{"formula": "thallium lead iodide (TlPbI3)", "sg": "Cmcm", "xc": "PBEsol0", "calculated largest energy gap near the Fermi level [eV]": 3.571, "calculated HOMO-LUMO gap [eV]": 3.571, "observed": "band gap = 2.25 eV (single crystal)"}
{"formula": "Rb2B2SeS5", "sg": "P21", "xc": "LDA", "atomic volume [Å³ per atom]": 22.2}
{"formula": "MoSeTe", "sg": "R3m", "case": "sheet, 3-layer-thick film", "xc": "r²SCAN", "remark": "doubtful: the gap is so narrow that the bands may be crossed or inverted", "calculated energy band gap [eV]": 0.07}
{"formula": "(110) ordered Ba0.5Sr0.5O surface", "sg": "P4/mmm", "case": "8.2 Å thick film", "xc": "PBE+rVV10L", "remark": "doubtful: it includes the strain energy of another functional's geometry", "surface energy σ [J m-2]": 0.50}
{"formula": "Zr4PtPd3Si4", "sg": "Pm", "xc": "r²SCAN", "calculated HOMO-LUMO gap [eV]": 0.000}
{"formula": "Ti2HfCN2", "sg": "P-3m1", "xc": "r²SCAN", "lattice parameter a [Å]": 3.116, "c lattice constant [Å]": 7.512, "ρ [g/cm3]": 8.264, "average nearest-neighbour interatomic distance [Å]": 2.167, "shortest nearest-neighbor distance [Å]": 2.141}
{"formula": "CaMgCo4O8", "sg": "Amm2", "xc": "r2SCAN+rVV10", "atomic volume [Å³ per atom]": 8.9}
{"formula": "CrGaS2Br2", "sg": "Pmm2", "case": "sheet, 2-layer-thick film", "xc": "HSE06", "maximum local spin moment [Bohr magnetons]": 3.081}
{"formula": "ordered Sn0.5Ge0.5S2", "sg": "I4_1/a", "case": "sheet, layer count 1", "xc": "r²SCAN", "electron affinity [eV]": 4.32}
{"formula": "CsCNS", "sg": "Pnma", "case": "(100) surface, 15.9 Å film", "xc": "LDA", "electron affinity [eV]": 1.69}
{"formula": "magnesium peroxide (MgO2)", "sg": "R-3m", "xc": "MACE-MPA-0 (machine-learned potential)", "atomic volume [Å³ per atom]": 10.5}
{"formula": "GeBiSbTe4", "sg": "R3m", "case": "Se_Te (next to 3 Bi), 1 out of 16", "xc": "LDA", "remark": "doubtful: it includes the strain energy of another functional's geometry", "substitutional energy [eV]": -0.21}
{"formula": "PbSiC2", "sg": "P-4m2", "case": "neutral V_Si, 32-atom host supercell", "xc": "PBE", "remark": "doubtful: the moment doesn't fit the electron count, so bands are partly filled on this k-mesh", "total magnetic moment per cell [Bohr magnetons]": 3.433, "maximum local spin moment [Bohr magnetons]": 0.206}
{"formula": "CsKB6H6", "sg": "F-43m", "xc": "SCAN", "electron effective mass [m_0]": 0.85}
{"formula": "(100) WMoN surface", "sg": "I-4m2", "case": "4.2 Å thick film", "xc": "MACE-MPA-0 (machine-learned potential)", "surface energy σ [J m-2]": 1.95}
{"formula": "1T-nickel ditelluride", "sg": "P-3m1", "xc": "PBEsol", "lattice parameter a [Å]": 3.852, "c lattice constant [Å]": 5.110, "observed": "a = 3.87 Å (CdI2 type)"}